How well do first-principles methods describe Heusler Co2TiAl (Fm-3m)?

Net moment
- calculated, r2SCAN: 0 μB/atom
- calculated, LDA: 0.147 μB/atom
- calculated, vdW-DF2: 0.25 μB/atom
- calculated, revTPSS: 0.25 μB/atom
- calculated, vdW-DF3-opt2: 0.247 μB/atom
- calculated, PBEsol: 0.242 μB/atom
- calculated, OFR2: 0.25 μB/atom
- calculated, vdW-DF-cx: 0.234 μB/atom
- calculated, PBEsol+SOC: 0.244 μB/atom
- calculated, r²SCAN+SOC: 0.25 μB/atom
- calculated, PBE: 0.25 μB/atom
- calculated, AM05: 0.172 μB/atom
- calculated, rSCAN: 0.25 μB/atom
- calculated, TM: 0.25 μB/atom
- measured: 0.175 μB (saturation moment per atom, L2_1)

Lattice constant a
- calculated, PBE0: 5.876 Å
- calculated, PBE: 5.829 Å
- calculated, LDA: 5.697 Å
- calculated, r2SCAN: 5.799 Å
- calculated, B3LYP: 5.903 Å
- calculated, HSE06: 5.879 Å
- calculated, rev-vdW-DF2: 5.796 Å
- calculated, BEEF-vdW: 5.847 Å
- calculated, r²SCAN+rVV10: 5.805 Å
- calculated, PBE+D3: 5.762 Å
- calculated, optB86b-vdW: 5.792 Å
- calculated, PBEsol: 5.759 Å
- calculated, vdW-DF-cx: 5.774 Å
- calculated, vdW-DF3-opt2: 5.789 Å
- measured: 5.847 Å (L2_1 (Heusler))
- measured: 5.848 Å (L2_1)

Formation energy
- calculated, AM05: -0.626 eV/atom
- calculated, LDA: -0.675 eV/atom
- calculated, r²SCANh: -0.63 eV/atom
- calculated, r²SCAN+D4: -0.611 eV/atom
- calculated, revPBE: -0.599 eV/atom
- calculated, HSE06: -0.625 eV/atom
- calculated, vdW-DF3-opt2: -0.639 eV/atom
- calculated, rVV10: -0.631 eV/atom
- calculated, PBE0: -0.654 eV/atom
- calculated, vdW-DF2: -0.629 eV/atom
- calculated, PBEsol: -0.636 eV/atom
- calculated, PET-OMATPES (a learned potential that was trained on r²SCAN), at its own relaxed structure and not DFT's: -0.622 eV/atom
- calculated, r2SCAN: -0.605 eV/atom
- calculated, MACE-MPA-0 (a learned potential that was trained on PBE), at its own relaxed structure and not DFT's: -0.624 eV/atom
- measured: -220 kJ/mol, or -0.57 eV/atom (formation enthalpy, powder, 298 K, high-temperature direct synthesis calorimetry)